Computed values

Na2AlBC2 (P-6m2) (at 4 GPa) was studied in DFT-LDA (remark: doubtful; without LO-TO splitting), where its highest zone-center phonon equals 1027 cm-1.

L12 NbIr3 was studied in r²SCAN+rVV10, where its bulk modulus equals 346 GPa.

Within MACE-MPA-0 (machine-learned potential), BaCaTi2O6 (Pmm2) is found to have a formation energy of -3.22 eV/atom.

SnSSe (I2_12_12_1) was studied in MACE-MPA-0 (machine-learned potential), where its formation energy equals -0.32 eV/atom.

Within GGA-PBEsol, Mg2SnO3 (P-3m1) is found to have a volume of 11.4 Å³/atom.

Within PET-OMat-S (machine-learned potential), WSiC2 (P3m1) (+0.75% biaxial strain in the (0001) plane) is found to have a volume of 11.9 Å³/atom.

ScGaIn2O6 (R3) (+5.4% shear strain between [11-20] and [0001]) was studied in GGA-PBE, where its theoretical band gap equals 2.38 eV.

Within PBE+D3, SrAl3Ga (F222) is found to have a density of states within about 0.4 eV of the Fermi level of 0.256 states/eV per atom.

Within rev-vdW-DF2, BiTaSe4 (P-6m2) (remark: doubtful: it includes the strain energy of another functional's geometry) is found to have a formation energy of -0.33 eV/atom.

Within GGA-PBEsol, ordered AgCl0.8Br0.2 (C2/m) is found to have a lattice constant a of 12.86 Å, a lattice constant b of 3.893 Å, a lattice constant c of 9.499 Å, a density of 6.103 g/cm³, a mean distance to the nearest neighbour of 2.699 Å and a β of the conventional cell of 119.4 °.

LaBi2FeO6 (R3) (at 5 GPa) was studied in GGA-PBEsol (remark: doubtful), where its electron effective mass equals 3.48 m_e.

Within PBEsol+D3, 2H-SnS2 (+1% biaxial strain in the (0001) plane) is found to have a volume of 21.9 Å³/atom.

Within GGA-PBEsol, Ga (Cmce) (-2% uniaxial strain along [010]) is found to have a theoretical band gap of 0.00 eV. Measurements on unstrained Ga (Cmce) find a band gap of 0 eV (a metal, no gap).

Within PW91, W3Ru3AlSi2 (P-62m) (at 8 GPa) is found to have a density of states at the Fermi level of 0.791 states/eV per atom.

Within WC, Na6CTe (Pmmm) is found to have a density of states within about 0.2 eV of the Fermi level of 0.258 states/eV per atom.

Within r²SCAN+rVV10, ordered SnSe0.5Te0.5 (Pmn2_1) is found to have a hole mass (harmonic mean over directions) of 0.192 m_e.

Within r2SCAN meta-GGA, BaCaSn2O6 (P4/mmm) (remark: doubtful: it includes the strain energy of another functional's geometry) is found to have a formation energy of -2.40 eV/atom.

Within r²SCAN+rVV10, NiBr2 (R-3m) (+0.8% biaxial strain in the (0001) plane) is found to have a largest spin moment on one atom of 1.509 μB, an energy relative to the unstrained cell of 0.956 meV/atom and a mean in-plane stress, positive in tension of 0.873 GPa. When unstrained NiBr2 (R-3m) is measured, the ordered moment is 2 μB (for Ni).

Within HSE06 hybrid DFT, ordered Si0.5Ge0.5 (R3m) (+0.5% biaxial strain in the (11-20) plane) is found to have a theoretical band gap of 1.00 eV. When Si0.5Ge0.5 (alloy, amorphous) is measured, the optical gap is 1.43 eV (film, hydrogenated a-Si,Ge:H, about 50 at.% Ge, magnetron sputtered, Tauc plot).

Within PBE+D3(BJ), Ga2AlAs3 (P3m1) is found to have a theoretical band gap of 0.70 eV.

Within PBEsol+SOC, VTiO3 (Pm-3m) (at 4 GPa) is found to have a theoretical band gap of 0.00 eV.

B2Te5 (I4/m) was studied in GGA-PBE, where its elastic constant C33 equals 101.1 GPa, its elastic constant C44 equals 15.54 GPa, its Poisson's ratio (Hill average) equals 0.135, its longitudinal speed of sound in a polycrystal equals 2.910 km/s, its transverse speed of sound in a polycrystal equals 1.891 km/s and its elastic Debye temperature equals 201.7 K.

Within PBE+D3(BJ), LuOBiS2 (P4/nmm) is found to have a volume of 20.7 Å³/atom.

In2Al5P7 (I-4m2) was studied in GFN1-xTB (tight binding), where its lowest optical phonon at the zone centre (negative if imaginary) equals 45.69 cm⁻¹.